Simulation summary

| Formula | Symmetry | Case | lab value | Theory | Remark | Result |
|---|---|---|---|---|---|---|
| ordered Cd0.4Hg0.6Te | #160 | biaxial ε_∥ = -3%, (0001) plane | - | Stillinger-Weber (force field) | - | energy relative to the unstrained cell 14.52 meV/atom; mean in-plane stress, positive in tension -2.355 GPa |
| Na3CrMo2O6 | C2/m | - | - | r2SCAN+SOC | not the ground state | net moment 0.25 μB per atom |
| SrPbN2 | #122 | - | - | PET-OMat-S+D3(BJ) (machine-learned potential) | - | lowest optical phonon at the zone centre (negative if imaginary) 121.4 cm⁻¹ |
| Zr4N | #221 | - | - | hybrid DFT (HSE06) | - | density of states within about 0.2 eV of the Fermi level 0.709 states/eV per atom |
| Mg5ZnO6 | #164 | at 10 GPa | - | hybrid DFT (HSE06) | - | calculated smallest direct gap 5.801 eV |
| AgSn2 | #194 | - | - | DFT-PBEsol | - | energy of formation 0.04 eV per atom |
| CuBOSe | #9 | - | - | DFT-PBEsol | - | lowest optical phonon at the zone centre (negative if imaginary) 36.59 cm⁻¹ |
| Y6BiO12 | R-3 | -4.5% biaxial strain in the (11-20) plane | - | hybrid DFT (HSE06) | - | volume 13.2 Å³ per atom |
| In4N3Sb | #6 | - | - | DFT-PBEsol | - | lowest optical phonon at the zone centre (negative if imaginary) 44.20 cm⁻¹ |
| TiSn | #194 | - | - | PET-OMAD-S (machine-learned potential) | - | lowest optical phonon at the zone centre (negative if imaginary) 127.7 cm⁻¹ |
| InGa5AlP7 | R3m | - | - | DFT-PBEsol | - | elastic constant C33 166.1 GPa; elastic constant C44 41.37 GPa; Poisson's ratio (Hill average) 0.257; Vickers hardness (empirical estimate) 7.152 GPa; longitudinal speed of sound in a polycrystal 6.003 km/s; transverse speed of sound in a polycrystal 3.434 km/s |
| Al2NP | Pmc21 | - | - | r2SCAN+D3(BJ) | - | mean electron mass 0.26 electron masses |
| SrCa4Bi2O2 | #25 | - | - | DFT (r2SCAN) | - | energy of formation -1.97 eV per atom |
| Pb4CGe3 | #115 | - | - | r2SCAN+rVV10+SOC | - | volume 27.7 Å³ per atom |
| BaAlZn2 | #225 | - | - | DFT (r2SCAN) | - | density 5.231 g/cm³; mean distance to the nearest neighbour 3.122 Å; lattice constant a 7.209 Å; mean distance from the Al site to its 8 nearest neighbours 3.122 Å |
| NaTlI2 | #160 | - | - | DD-r2SCANH | - | calculated band gap 4.10 eV |
| K3WO3F3 | #146 | - | - | DFT (r2SCAN) | - | static permittivity 6.7 |
| calcium stannate | #148 | biaxial ε_∥ = +2%, (0001) plane | unstrained CaSnO3 (R-3): volume 13.29 Å³/atom (diffraction) | rigid-ion Morse (force field) | - | volume 13.7 Å³ per atom |
| KBaBi | F-43m | - | - | DFT-PBEsol | - | bulk modulus 19 GPa |
| In2SeMoO8 | #65 | - | - | r2SCAN+D3(BJ) | - | energy of formation -1.53 eV per atom |
| WPt2 | I4/mmm | - | - | hybrid DFT (HSE06) | - | density of states within about 0.2 eV of the Fermi level 0.199 states/eV per atom; mean Fermi velocity 3.390 10⁵ m/s |
| B4CO4 | I-4 | - | - | HISS | - | calculated smallest direct gap 8.318 eV; hole mass (harmonic mean over directions) 1.727 m_e; shear modulus (Hill average) 249.7 GPa; Young's modulus (Hill average) 579.2 GPa; elastic constant C11 549.5 GPa; elastic constant C12 172.8 GPa |
| MgCdSSe | P3m1 | -1% biaxial strain in the (0001) plane | - | DFT (LDA) | - | volume 24.2 Å³ per atom |
| ScCN2F | #63 | - | - | DFT (LDA) | - | energy of formation -1.75 eV per atom |
| Ti2CoAl2 | #107 | - | - | DFT (LDA) | - | volume 13.8 Å³ per atom |
| Cs2AuI | #225 | - | - | rSCAN | - | volume 44.7 Å³ per atom |
| Rh2PdAuNi4Ge4 | #107 | +1.6% (001) biaxial strain, out-of-plane dimension fixed | - | DFT (r2SCAN) | - | mean distance to the nearest neighbour 2.402 Å; shortest distance from Ge to its first shell of neighbours 2.360 Å; longest distance from Ge to its first shell of neighbours 2.695 Å |
| ZrPd2In | Fm-3m | - | band gap 0 eV (Heusler, a metal, no gap) | HSE12 | - | calculated band gap 0.00 eV |
| LiYNiSi | #216 | constrained to the LiYPdSi lattice | - | DFT (r2SCAN) | - | calculated smallest direct gap 0.954 eV |
| PdAgO2 | Pmmm | -2% biaxial strain in the (001) plane | - | DFT-PBEsol | without LO-TO splitting | top optical phonon 546 cm⁻¹ |
| CrSiTe3 | R-3 | +0.8% uniaxial strain along [1-100] | unstrained CrSiTe3 (layered rhombohedral R-3): band gap 0.4 eV (single crystal, 300 K, UV-visible absorption) | HISS | - | calculated band gap 1.00 eV |
| KFePb2O6 | R3 | - | - | DFT (r2SCAN) | not the ground state | net moment 0.30 μB per atom |